Simulation summary

Within rev-vdW-DF2, MnSnS₄ (manganese tin sulfide) (space group No. 10) ((100)-layered antiferromagnetic order) is found to have an average volume per atom of 19.8 Å^3/atom.

Within MACE-MPA-0 (machine-learned potential), TiRu6Si5 (space group Cmmm) is found to have an average volume per atom of 12.9 Å^3/atom.

Within DFT (PBEsol), MgCu₇S₅Se₃ (space group No. 156) ((0001)-plane biaxial strain: +1%) is found to have an average volume per atom of 18.7 Å^3/atom.

Within DFT (PBEsol), VZrCN (space group No. 160) ([0001] axis strained uniaxially by +0.5%) is found to have an average volume per atom of 10.4 Å^3/atom.

Within DFT (PBEsol), Ti₅AlC₂ (titanium aluminum carbide) (space group No. 187) is found to have an average volume per atom of 13.7 Å^3/atom.

Hf₂Ni₁₂Si₇ (hafnium nickel silicide) (space group No. 147) was studied in r²SCAN+rVV10, where its average volume per atom equals 12.0 Å^3/atom.

Within r2SCAN meta-GGA, Pb₅S₂SeTe₂ (space group No. 107) (under 2 GPa) is found to have an average volume per atom of 29.8 Å^3/atom.

In₂AlB₂N₅ (space group No. 8) was studied in DFT (PBEsol), where its average volume per atom equals 10.0 Å^3/atom.

FeBi₂O₆ (iron bismuth oxide) (space group No. 58) (under 5 GPa) was studied in DFT (PBEsol), where its average volume per atom equals 13.5 Å^3/atom.

La3Au2Pb4 (space group C2/m) was studied in r²SCAN+SOC, where its average volume per atom equals 29.6 Å^3/atom.

YAsS (space group No. 62) was studied in rev-vdW-DF2, where its average volume per atom equals 20.8 Å^3/atom.

Within DFT (PBEsol), Sr₂CaMgCl₈ (strontium calcium magnesium chloride) (space group No. 65) ((100)-plane biaxial strain: -1%) is found to have an average volume per atom of 28.0 Å^3/atom.

In the lab, unstrained ZnV2O6 (C2) shows a volume of 11.07 Å³/atom (diffraction). brannerite-type ZnV₂O₆ ([001] axis strained uniaxially by +2%) was studied in DFT (PBEsol), where its average volume per atom equals 11.2 Å^3/atom.

Within HSE06 hybrid DFT, Hg2Mg3S4Se (space group I-4m2) is found to have an average volume per atom of 24.6 Å^3/atom.

Within DFT (PBEsol), Zr3AlO (space group Cmcm) (+1.5% biaxial strain in the (001) plane) is found to have an average volume per atom of 17.1 Å^3/atom.

Within optPBE-vdW, Ca₂AgBiS₄ (calcium silver bismuth sulfide) (space group No. 10) is found to have an average volume per atom of 23.4 Å^3/atom.

Within DFT (PBEsol), intermetallic CoPt₂Cu₂Al (space group No. 42) (under 3 GPa) is found to have an average volume per atom of 13.1 Å^3/atom.

intermetallic V₁₁Co (space group No. 71) was studied in DFT (PBEsol), where its average volume per atom equals 12.6 Å^3/atom.

Within PET-OMAD-S (machine-learned potential), Sr₃Ag₂Zn₂As₄ (strontium silver zinc arsenide) (space group No. 164) is found to have an average volume per atom of 23.3 Å^3/atom.

When AgAlS2 (I-42d) is measured, the volume is 20.80 Å³/atom (diffraction). Within DFT-LDA, chalcopyrite AgAlS₂ is found to have an average volume per atom of 20.1 Å^3/atom.

CaTiPb₂O₆ (calcium titanium lead oxide) (space group No. 99) was studied in DFT (PBEsol), where its average volume per atom equals 13.9 Å^3/atom.

SrSnS3 (space group Pm-3m) was studied in r²SCAN-L, where its average volume per atom equals 25.0 Å^3/atom.

Within DFT (PBEsol), TaTi₅C₄ (tantalum titanium carbide) (space group No. 156) is found to have an average volume per atom of 12.1 Å^3/atom.

Within PET-MAD-S 1.6 (machine-learned potential), intermetallic Au₂Ag₆Bi (space group No. 71) is found to have an average volume per atom of 18.9 Å^3/atom.